Simulation summary

the Wannier-Mott model (on r²SCAN's masses and permittivity) gives ZnKAs (space group Pnma) an exciton radius in the hydrogenic Wannier-Mott model of 85.1 angstrom and an excitonic binding energy EB from the Mott–Wannier model of 0.008 eV.

at 0 K, r²SCAN predicts that beta-Sc(IO3)3 (space group P63) (remark: relaxed again to a c axis 8% shorter than its try's) has a largest clamped electro-optic coefficient of 8.23 pm/V, a largest product of refractive index cubed and clamped Pockels coefficient of 54.0 pm/V and a maximum clamped EO figure of merit n³r/εr (εr in the field direction) of 7.20 pm/V.

r2SCAN predicts that Al2Bi2Rb2O7 (space group P-3m1) has a formation enthalpy of -2.2 eV atom⁻¹.

PBEsol predicts that AlRuLa2 (space group Fm-3m) has a theoretical density of 7.09 g/cm³ and a DOS(EF) of 0.55 per eV per atom.

r²SCAN+rVV10 predicts that Th2NiAs2Po4 (space group Amm2) has a magnetic moment of 0.0 μ_B/atom.

r2SCAN gives hexagonal GaYO3 (space group P6_3cm) a theoretical density of 5.58 g/cm³, a signed distance to the hull of all other phases (positive above) of 38 meV atom⁻¹ and a cohesive energy of the solid of 6.09 eV atom⁻¹.

DD-r²SCANH with spin-orbit coupling gives LaTeCl (space group P4/nmm) a calculated Eg of 1.3 eV.

r²SCAN+D4 predicts that CdB7N7 (space group P-6) has a formation enthalpy of -1.2 eV atom⁻¹.

PBEsol predicts that Nb2LiN3 (space group Immm) has an ωln of 24.2 meV, a defect-free London length λL of 51 nm, an intrinsic coherence length ξ0 of 15 nm, a superconducting gap variation over the Fermi surface of 58 % and a λ × mean-squared phonon energy of 1505 meV².

r²SCAN+rVV10 predicts that Cr2Se2ICl (space group Pmm2) has a m*_DOS,e of 2.41 m0, an electron effective mass in the lightest direction of 0.21 m0, a heaviest principal electron mass of 14.97 m0, an energy of the next band above the CBM at the same k-point, relative to the CBM of 0.27 eV, a density of states effective mass of holes mdh of 0.68 m0 and a minimum eigenvalue of the hole effective-mass tensor of 0.26 m0.

vdW-DF-cx predicts that Ga3AlSe4 (space group P3m1) has a theoretical density of 4.65 g/cm³.

r2SCAN gives CrB-type ScSi a ħω_p (minimum over directions) of 2.37 eV, a largest principal plasma frequency of 5.92 eV, an RMS Fermi velocity vF,rms of 4.84 10⁵ m/s, a ρλ product of 14.9 10⁻¹⁶ Ω m², a ρλ figure of merit along the optimum axis of 7.0 10⁻¹⁶ Ω m² and a ρλ figure of merit along the least favorable axis of 41.7 10⁻¹⁶ Ω m².

r2SCAN predicts that Mo3Pt (space group P21/m) has a theoretical density of 12.98 g/cm³, a signed distance to the hull of all other phases (positive above) of 41 meV atom⁻¹, a cohesive energy of the solid of 5.78 eV atom⁻¹ and a DOS(EF) of 0.59 per eV per atom.

r²SCAN+rVV10 predicts that Mn3Ge2Te5 (space group P-3m1) has a me* of 0.55 m0.

HSE06+D3 predicts that SiICl (space group P21/m) has an atomic volume of 32 Å^3/atom.

When TeO2 (Pbca) is measured, the size of the birefringence is 0.35 (tellurite, single crystal, at 671 nm) and the refractive index is 2.18 (tellurite, orthorhombic, at 671 nm). r²SCAN, of the electrons alone, at long wavelengths predicts that β-TeO2 has a birefringence magnitude of 0.309 and a RI of 2.176.

PBEsol predicts that HfRe (space group Pm-3m) has a magnetic moment of 0.0 μ_B/atom.

vdW-DF3-opt2 predicts that Ca3SrBr4F4 (space group P4mm) has a magnetic moment of 0.0 μ_B/atom.

r2SCAN gives LuLi2ON (space group P3m1) an atomic volume of 10 Å^3/atom.

HSE06 gives Al2CF2 (space group P-3m1) a calculated Eg of 2.2 eV.

r2SCAN predicts that TbRb3F6 (space group I4/m) (remark: 4f moments left out) has a magnetic moment of 0.0 μ_B/atom.

phonons alone in r²SCAN, at 300 K gives Lu2PS (space group I4_1/amd) an electronic mean free path ℓ at T = 300 K calculated with r²SCAN of 11.2 nm.

r²SCAN+rVV10 gives RbSbS2 (space group C2/c) a magnetic moment of 0.0 μ_B/atom.

In the lab, Hg2SO4 (P2/c) shows a formation enthalpy of -741.7 kJ/mol (298 K). r²SCAN+rVV10 predicts that Hg2SO4 (space group C2) has a formation enthalpy of -1.0 eV atom⁻¹.

HSE06 predicts that CuLi3S2 (space group Ibam) has a calculated Eg^dir of 3.11 eV, a theoretical density of 2.56 g/cm³ and a signed distance to the hull of all other phases (positive above) of -5 meV atom⁻¹.

r2SCAN gives Ti2AgNdO6 (space group Cmcm) (remark: 4f moments left out) a magnetic moment of 0.0 μ_B/atom.

r²SCAN+rVV10 predicts that Sr2HgSn (space group Cmcm) has a magnetic moment of 0.0 μ_B/atom.

r2SCAN predicts that LiAg3O2 (space group Ibam) has a m*_DOS,e of 1.145 m0, an electron effective mass in the lightest direction of 1.046 m0, a heaviest principal electron mass of 1.291 m0, an energy of the next band above the CBM at the same k-point, relative to the CBM of 0.60 eV, a density of states effective mass of holes mdh of 0.908 m0 and a minimum eigenvalue of the hole effective-mass tensor of 0.377 m0.

In experiments on Cs2In3 (I-4m2), the volume is 39.42 Å³/atom (diffraction). r2SCAN predicts that Cs2In3 (space group I4/mmm) has an atomic volume of 41 Å^3/atom.

r²SCAN+rVV10 predicts that Tl2CdSnSe4 (space group I-42m) (remark: without LO-TO splitting) has a highest-frequency Γ mode without LO–TO splitting of 241 cm^-1.

r2SCAN predicts that Au2ThN (space group Cmcm) has a formation enthalpy of -1.1 eV atom⁻¹.

r2SCAN gives Ag5La (space group F-43m) an atomic volume of 20 Å^3/atom.